DFT results

Compound & Space group & Case & Theory & Calculated band gap [eV] & lab value \\
\hline
Nb$_2$O$_5$ & Pbam & +0.75% biaxial strain in the (010) plane & HSE06@PBE & 4.31 & unstrained Nb2O5 (U3O8 type): band gap 3.3 eV \\
Pt$_2$Al$_3$ & P-3m1 & - & revPBE & 0.00 & - \\
alpha-LiAlO$_2$ & - & -0.5% biaxial strain in the (11-20) plane & DFT-LDA & 6.85 & - \\
Ga$_6$P$_5$As & P3m1 & +4.5% shear strain between [0001] and [1-100] & PBE0@PBE & 2.42 & - \\
MgCdPb$_2$O$_4$ & Pm & +1.8% shear strain between [001] and [010] & mBJ & 2.85 & - \\
Sn$_3$PbS$_4$ & Pm-3m & - & B3PW91 & 0.00 & - \\
IrO2 & P42/mnm & -4.5% uniaxial strain along [001], other dimensions held & revTPSS & 0.00 & unstrained IrO2 (rutile, P42/mnm): band gap 0 eV (metallic, no gap) \\
SnWO$_5$ & Pm & +1.5% biaxial strain in the (001) plane & DFT (PBEsol) & 0.26 & - \\
Zn$_7$S$_5$Se$_2$ & I-4m2 & - & SCAN & 2.33 & - \\
TaWMo$_2$P$_4$ & Pmm2 & - & DFT (PBEsol) & 0.00 & - \\
PbCaFeTaO$_6$ & F-43m & at 6 GPa & LAK & 0.00 & - \\
GeSi$_7$C$_8$ & P3m1 & - & HSE06@PBE & 2.78 & - \\
Bi$_2$As$_2$SeS$_3$Te$_2$ & - & freestanding sheet, on the lattice of Bi2Sb2SeS3Te2 & revPBE & 0.79 & - \\
WTi3O8 & C2/m & +2% biaxial strain in the (001) plane & DFT-LDA & 0.00 & - \\
Cs2PtI6 & Fm-3m & - & HSE06@PBE & 1.27 & optical gap 1.3 eV (powder, UV-vis-NIR with integrating sphere) \\
SiSn & R-3m & -1% biaxial strain in the (11-20) plane & DFT (PBEsol) & 0.25 & - \\
Cd3ZnS3Se & R3m & - & DFT (PBE) & 1.00 & - \\
Y$_3$InAlN$_5$ & Cm & - & mBJ & 2.72 & - \\
Al₂GaInSbAs₃ & Amm2, no. 38 & - & PW91 & 0.49 & - \\
VWS₄ & Cm & with the lattice vectors of NbWS₄ & optB88-vdW & 0.00 & - \\
B3 ZnO & - & +3% uniaxial strain along [111], other dimensions held & GW (G0W0@LDA) & 2.02 & unstrained ZnO (zinc blende, F-43m): band gap 3.27 eV \\
Ga$_2$CS & P3m1 & - & GW (G0W0@LDA) & 1.70 & - \\
SnSe & - & freestanding sheet & DFT (PBEsol) & 0.58 & - \\
In2AlAs3 & Imm2 & - & revPBE & 0.43 & - \\